Crystal  Space group  expt.  Method  Formation energy [eV/atom]
LaNb<sub>2</sub>C<sub>3</sub>  #71  -  DFT (r2SCAN)  -0.51
chalcopyrite copper gallium selenide  -  formation enthalpy -316.6 kJ/mol  DFT (r2SCAN)  -0.57
Ga2SbAsSe2  P3m1  -  DFT (r2SCAN)  -0.45
NaTlF<sub>4</sub>  #186  -  DFT (r2SCAN)  -2.35
MgRhGa<sub>2</sub>  #225  -  DFT (r2SCAN)  -0.37
L21 Ni<sub>2</sub>MnGa  -  formation enthalpy -119 kJ/mol, or -0.309 eV per atom (give or take 0.04, by high-temperature direct reaction calorimetry)  DFT (r2SCAN)  -0.38
CaBi<sub>2</sub>O<sub>4</sub>  #135  -  DFT (r2SCAN)  -1.83
Sr<sub>2</sub>LaH<sub>5</sub>O  #44  -  hybrid DFT (HSE06)  -1.13